DFT results

TiMnPd6 [P4/mmm] by LDA -> local orbital moment on the most magnetic species 0.013 μ_B, Voigt-Reuss-Hill Poisson ratio ν_VRH 0.320, longitudinal wave velocity of the polycrystalline aggregate 5.474 km s⁻¹, polycrystalline transverse sound velocity 2.815 km s⁻¹, θD^el 389.8 K
La2Cu2O5 [P42/m] by r2SCAN -> lattice parameter a 6.633 Å, lattice parameter c 5.555 Å, volumetric mass density 6.588 g/cm^3, mean nearest-neighbor separation 2.099 Å
C6Cl2N2S4 [P21/c] by rVV10 -> V/N 16.5 Å3/atom [experiment: volume 16.90 Å³/atom (293 K, diffraction)]
Nb6NiBi2 [P-62m], at the lattice parameters of Mn6NiBi2 by LDA (remark: doubtful: it relaxed to a cell whose proportions differ from the given one's by over 8%) -> density of electronic states g(E) within roughly 0.2 eV on either side of the Fermi level 0.855 states/eV per atom
InF3 [Pm-3m] by PBEsol -> volumetric mass density 4.005 g/cm^3, mean nearest-neighbor separation 2.073 Å, lattice parameter a 4.145 Å, ⟨dNN⟩ (In site, 6-fold coordination) 2.073 Å [experiment: InF3 (hexagonal, R-3c): density 4.39 g/cm³ (298 K)]
Y2NiZn [P4/mmm] by r²SCAN+rVV10 -> V/N 20.6 Å3/atom
Sr2TiRuO6 [P4/mmm], P4/mmm configuration, 67% heteroatomic pairs by PBEsol (remark: doubtful) -> configurational energy (Fm-3m ordering taken as zero) 0.141 meV/atom
scheelite-type SmAsO4, (001) in-plane biaxial strain of +1.6% by PBEsol (remark: doubtful) -> minimum first-shell distance around O 1.714 Å, longest O bond length in the first coordination shell 1.714 Å
C8H10N14O4 [P-1], -2% biaxial strain in the (001) plane by rVV10 (remark: doubtful) -> me* 2.72 m_e
InAl5Sb6 [Pm], (001) in-plane biaxial strain of -1% by HSE06@PBE -> theoretical minimum direct band gap 1.640 eV
Ti2MnAu2CoAl2 [P-4m2] by PET-OMat-S (machine-learned potential) -> lowest optical-branch frequency at the BZ center (negative for an imaginary mode) 69.59 cm⁻¹
Ca3MgZn2N2As2 [Pm], at the lattice parameters of Ca3CdZn2N2As2 by LDA -> theoretical electronic band gap 0.33 eV
Ge5STe4 [C2/m] by PBEsol -> formation energy -0.11 eV/atom
HfNb2MoC4 [C2/m], +0.75% strain applied along the [001] axis by vdW-DF-C09 -> theoretical electronic band gap 0.00 eV
Si6CSn4Ge [P1], (010) in-plane biaxial strain of -0.5% by HSE06 -> theoretical minimum direct band gap 0.351 eV
Eu2BiSb2 [Immm] by PBEsol -> V/N 29.7 Å3/atom
Ni2AuAgPb4 [P2/m] by BEEF-vdW -> V/N 23.8 Å3/atom
Fe4TiSi3 [P4/mmm], +2% biaxial strain in the (001) plane, other dimensions held by r2SCAN -> strain energy per atom 15.85 meV/atom, average in-plane stress (tensile positive) 11.66 GPa
monoclinic ZrO2 [P21/c] by PBEsol -> formation energy -3.57 eV/atom [experiment: formation enthalpy -1097.5 kJ/mol, or -3.7915 eV/atom (baddeleyite, 298.15 K)]
MgPb3S2SeTe [I4mm], -0.8% strain applied along the [110] axis by r2SCAN -> median of the optical transition energies 3.295 eV, strain energy per atom 0.350 meV/atom, uniaxial stress (tension positive) -0.479 GPa
Hf2Pt2Co2ZnGa [P-4m2], at 6 GPa by LDA -> total magnetic moment per atom 0.00 μB per atom
Ag2BaNb2O7 [I4/mmm] by TASK -> theoretical electronic band gap 2.18 eV
Zr2Sn3S6Se4 [P3m1] by PET-OMat-S+D3(BJ) (machine-learned potential) -> bulk elastic modulus 39 GPa
Bi2Se3 [P31c], (10-10) in-plane biaxial strain of +2% by r²SCAN+rVV10 -> theoretical electronic band gap 1.09 eV [experiment: unstrained Bi2Se3 (rhombohedral, R-3m): band gap 0.3 eV (single crystal)]
Au2InSb [Pm] by r2SCAN -> V/N 22.1 Å3/atom
Sr4BaS5 [I4/m] by PET-MAD-S 1.6 (machine-learned potential) (remark: without LO-TO splitting) -> highest-frequency Γ mode without LO–TO splitting 230 cm⁻¹
Ta3NbW2Ag2 [Pmm2] by r2SCAN -> lattice parameter a 3.288 Å, b-axis length 6.579 Å, lattice parameter c 6.403 Å, volumetric mass density 14.62 g/cm^3, mean nearest-neighbor separation 2.788 Å, minimum first-shell distance around W 2.755 Å
Mg3Pt3Zn2 [Immm], (001) in-plane biaxial strain of +1.5% by PBEsol -> theoretical electronic band gap 0.00 eV
NaAgTa2N4 [P1], under 4 GPa pressure by PBEsol -> V/N 14.3 Å3/atom
V4WIr5 [P4/mmm] by r2SCAN -> volumetric mass density 16.04 g/cm^3, mean nearest-neighbor separation 2.672 Å, lattice parameter a 2.748 Å, lattice parameter c 18.48 Å, ⟨dNN⟩ (W site, 12-fold coordination) 2.752 Å
CoCu6Al7 [P2/m], -0.75% biaxial strain in the (001) plane by r2SCAN (remark: doubtful: the k-mesh, or the interpolation on it, may be too coarse) -> density of electronic states g(E) within roughly 0.4 eV on either side of the Fermi level 0.232 states/eV per atom
BaAl2In2O7 [P63/m], under 4.5 GPa pressure by HSE06 -> V/N 13.5 Å3/atom